Calculated properties

L12 Ag3In, +2.4% [110] uniaxial strain, lateral dimensions fixed / DFT-HSE06 / calculated band gap 0.00 eV
Sr5Ca (P4/mmm) / DFT-PBEsol / lattice constant a 4.642 Å / lattice constant c 13.72 Å / density 2.686 g/cm³ / mean distance to the nearest neighbour 3.981 Å
SrRuO3 (I4/mcm), at 1.5 GPa / r2SCAN+rVV10 / density of states within about 0.2 eV of the Fermi level 0.244 states/eV per atom / spin polarisation near the Fermi level -87.66 % / largest spin moment on one atom 1.427 μB [observed: SrRuO3 (Pnma) at ambient pressure: ordered moment = 1.4 μB (for Ru, neutron powder diffraction)]
Ti2Pd3 (Cmcm) / PET-OMat-S (machine-learned potential) / formation energy -0.61 eV/atom
carbon dioxide-III / HISS (remark: doubtful: it includes the strain energy of another functional's geometry) / energy relative to the Pa-3 structure 8.05 meV/atom
Fe6CoPt2Ni3 (P4mm) / DFT-PBEsol / volume 11.8 Å³/atom
In3Ga3P2As4 (P3m1) / DFT-PBEsol / volume 24.5 Å³/atom
CaIn2SnO6 (R-3) / r2SCAN+rVV10 (remark: doubtful) / hole mass (harmonic mean over directions) 1.779 m_e
HfSnS4 (P-3m1), on the lattice of HfTiS4 / GW (G₀W₀@PBEsol) / calculated band gap 1.47 eV
Hf4FeCuP2 (Pm) / DFT-PBEsol / volume 15.9 Å³/atom
TiMnIrRu (P42/mmc) / DFT-PBEsol / magnetic moment 0.96 μB/atom
Mn5Ga2Sn (I-4m2) / PET-OMat-S (machine-learned potential) (remark: not the ground state) / elastic Debye temperature 384.3 K
In6BP2Sb5 (R3m) / vdW-DF2 / density of states within about 0.4 eV of the Fermi level 0.119 states/eV per atom
SnZnSe2 (P4/mmm) / PET-OMAD-S (machine-learned potential) / bulk modulus 62 GPa
C2MgN2Se2 (P21/c) / rVV10 / formation energy -0.10 eV/atom
LiNiO6I (P312) / DFT-r2SCAN / hole mass (harmonic mean over directions) 2.701 m_e
ordered Hf0.75Zr0.25PdGe (Pm), ε_biax = +1% in the (001) plane, all other strains zero / AM05 / calculated band gap 0.00 eV
Li2RaGeSe4 (I-42m) / DFT-HSE06 / lattice constant a 7.031 Å / lattice constant c 8.657 Å / density 4.878 g/cm³ / mean distance to the nearest neighbour 2.561 Å / shortest distance from Ra to its first shell of neighbours 3.363 Å / longest distance from Ra to its first shell of neighbours 3.506 Å
Hf7Ga2O6 (C2/m) / DFT-HSE06 (remark: doubtful: it includes the strain energy of another functional's geometry) / formation energy -2.24 eV/atom
Sr3V2O8 (strontium orthovanadate) (C2), ε_biax = +1.6% in the (001) plane, all other strains zero / SOGGA11 (remark: doubtful) / electron effective mass 2.59 m_e
NaHgPbSb (F-43m) / vdW-DF3-opt2 / calculated band gap 0.00 eV
CoPd2RuGe8 (C2) / AM05 / density of states within about 0.4 eV of the Fermi level 0.359 states/eV per atom
Na2SnMoN4 (I-4) / DFT-PBEsol / formation energy -0.26 eV/atom
LaAu2Cu2 (I4/mmm) / MACE-MPA-0 (machine-learned potential) / lowest optical phonon at the zone centre (negative if imaginary) 43.22 cm⁻¹